crystal & space group & system & functional & result & expt. \\
\hline
wolframite-type GaTaO4 & P2/c & H substituting for O (next to 2 Ga and 1 Ta), 1 in 16 & DFT-HSE06 & calculated maximum bandgap in the neighbourhood of the Fermi energy 3.528 eV; calculated E$_{LUMO}$ − E$_{HOMO}$ 1.274 eV; net magnetic moment of the simulation cell (spin only) 1 μ_B & undoped GaTaO4 (P2/c): band gap 4.61 eV (powder, diffuse reflectance) \\
cubic CaSiO$_3$ perovskite & No. 221 & Bi-on-Si substitution, 1 in 8 & optB88-vdW & calculated maximum bandgap in the neighbourhood of the Fermi energy 3.416 eV; calculated E$_{LUMO}$ − E$_{HOMO}$ 0.000 eV & - \\